Simulation summary

With LDA, we obtain for HfSe<sub>2</sub> (hafnium diselenide) (space group R-3m) (at 4 GPa) a volume of 22 Å³/atom.

With PET-MAD-S 1.6 (machine-learned potential), we obtain for Mg2V2O7 (space group P-1) (-1% biaxial strain in the (010) plane) a volume of 12 Å³/atom. In experiments on unstrained Mg2V2O7 (P-1), the volume is 12.13 Å³/atom (diffraction).